Simulation summary

In experiments on CsBi3Se5 (Pnma), the volume is 32.86 Å³/atom (293 K, diffraction). When CsBi3Se5 (Pnma) is calculated with r2SCAN+D4, the average volume per atom is 33 Å^3/atom. Measurements on Be2(BO3)(OH) (Pbca) find a refractive index of 1.59 (hambergite, at 589 nm, mean refractive index) and a size of the birefringence of 0.072 (hambergite, single crystal, at 589 nm, natural mineral). When hambergite (Be2(BO3)(OH)) is calculated with r2SCANh (remark: of the electrons alone, at long wavelengths), the n is 1.58 and the birefringence is 0.0711. We ran r2SCAN meta-GGA on tetragonal strontium molybdate and found that its computed electronic band gap is 4.2 eV. When Fe3C-type Pd3Si is calculated with optB88-vdW, the average volume per atom is 15 Å^3/atom. When silver phosphate (Ag3PO4) (P-43n) is calculated with optB88-vdW, the computed direct gap E_g^dir is 0.32 eV. Experimentally, NaSb (P21/c) has a = 6.8, b = 6.34, c = 12.48 Å (experimental cell quoted from Crystal Structures 1, on the paper's own axes). When NaSb (P2_1/c) is calculated with vdW-DF3-opt2, the a is 6.741 angstrom, the b is 6.323 angstrom, the unit cell dimension c is 12.384 angstrom and the ∠(a, c) is 117.18 deg. When LiCoO2 (R-3m) is measured, a = 2.816, c = 14.08 Å (HT-LCO, layered). We ran RPBE on layered lithium cobalt oxide (R-3m) and found that its a is 2.875 angstrom and its unit cell dimension c is 14.234 angstrom. Experimentally, Na2MoO4 (Fd-3m) has a = 9.109 Å (298 K, time-of-flight neutron powder diffraction). When sodium molybdate (Na2MoO4) (Fd-3m) is calculated with r2SCAN meta-GGA, the a is 9.090 angstrom. In the lab, KCu4AsS4 (P21) shows a volume of 19.65 Å³/atom (293 K, diffraction). We ran optB86b-vdW on KCu4AsS4 (P21) and found that its average volume per atom is 19 Å^3/atom. Experimentally, NaSbS2 (P-1) has a volume of 23.95 Å³/atom (diffraction). We ran rVV10 on monoclinic sodium antimony disulfide (C2/c) and found that its average volume per atom is 24 Å^3/atom. Experiment gives FeTiO3 (R-3) a volume of 10.53 Å³/atom (diffraction). We ran MS2 on ilmenite (iron(II) titanate) and found that its average volume per atom is 10 Å^3/atom. When CuFeS2 (I-42d) is measured, the formation enthalpy is -45.5 kcal/mol, or -0.493 eV/atom (298 K). We ran optB88-vdW on chalcopyrite copper iron sulfide and found that its E_f is -0.4 eV per atom. Experiment gives RuAl (Pm-3m) a formation enthalpy of -109 kJ/mol (calorimetry). We ran DFT (PBE) on CsCl-type ruthenium aluminide and found that its E_f is -0.6 eV per atom. In experiments on PbWO4 (I41/a), the formation enthalpy is -1121 kJ/mol (298 K, Kubaschewski's thermochemical tables). We ran BEEF-vdW on scheelite-type PbWO4 (I41/a) and found that its E_f is -2.0 eV per atom. When Hg3AsS4Br (P6_3mc) is calculated with r2SCAN meta-GGA, the average volume per atom is 26 Å^3/atom. As measured, Fe2GeO4 (Fd-3m) has an ordered moment of 3 μB (for Fe, give or take 0.1, in a non-coplanar order with six propagation vectors, by neutron diffraction, on a single crystal). We ran optB88-vdW on brunogeierite (iron orthogermanate) and found that its site-resolved spin magnetic moment of Fe is 3.40 Bohr magnetons. When Li2SO4·H2O (P21) (on the r2SCAN structure) is calculated with LC-ωPBE, the computed direct gap E_g^dir is 13.45 eV. Experimentally, Zn3P2 (P42/nmc) has a = 8.1, c = 11.45 Å (tetragonal). We ran r2SCAN-L on tetragonal zinc phosphide and found that its a is 8.062 angstrom and its unit cell dimension c is 11.348 angstrom. When holmium diboride (HoB2) (P6/mmm) is calculated with optB88-vdW, the E_f is -0.6 eV per atom. As measured, CoBr2 (P-3m1) has a band gap of 3.0 eV (film, 1 layer, scanning tunnelling spectroscopy). We ran CAM-B3LYP on CoBr2 (P-3m1) (on the r2SCAN+U+rVV10 structure) and found that its computed direct gap E_g^dir is 6.45 eV. Experimentally, LiNb3O8 (P21/c) has a static permittivity of 34 (ceramic, at microwave frequency). We ran PBE+D3 on lithium triniobate (LiNb3O8) (P2_1/c) and found that its ε(0) is 36. We ran r2SCANh on orthorhombic strontium bismuth niobate and found that its ω_max(Γ) with LO-TO splitting is 904 cm⁻¹. In experiments on Ba2V2Te2O11 (P21/m), the volume is 16.18 Å³/atom (293 K, diffraction). We ran optB88-vdW on Ba2V2Te2O11 (P2_1/m) and found that its average volume per atom is 16 Å^3/atom. When K3NaSn3Se8 (P4/nbm) is calculated with r2SCAN+rVV10, corrected for spin-orbit coupling, the E_f is -0.9 eV per atom.